First-principles data

Compound; Space group; System; Method; Remark; Result; experiment
trigonal Te; P3221; -; PBE+D3(BJ); -; average volume per atom 32.1 Å3/atom; volume 33.94 Å³/atom (diffraction)
SiO2; P6322; +2.4% biaxial strain in the (0001) plane, other dimensions held; non-SCC DFTB (tight binding); without LO-TO splitting; maximum zone-center phonon frequency (no LO-TO splitting) 1232 1/cm; unstrained SiO2 (P42/mnm): highest zone-centre phonon 966.2 cm⁻¹ (Raman)
rutile HfO2; -; -; LDA; -; softest optical mode frequency at q = 0 (negative if unstable) 96.09 1/cm; -
ZrSiO4; Cmmm; at 6 GPa; SCAN; -; theoretical smallest valence-to-conduction band gap at the same k-point 1.936 eV; -